Computed values

vacancy-ordered double perovskite rubidium hexachlorostannate was studied in DFT-HSE06, where its computed band gap equals 3.89 eV. Experimentally, Rb2SnCl6 (Fm-3m) has an optical gap of 4.42 eV (powder, diffuse reflectance).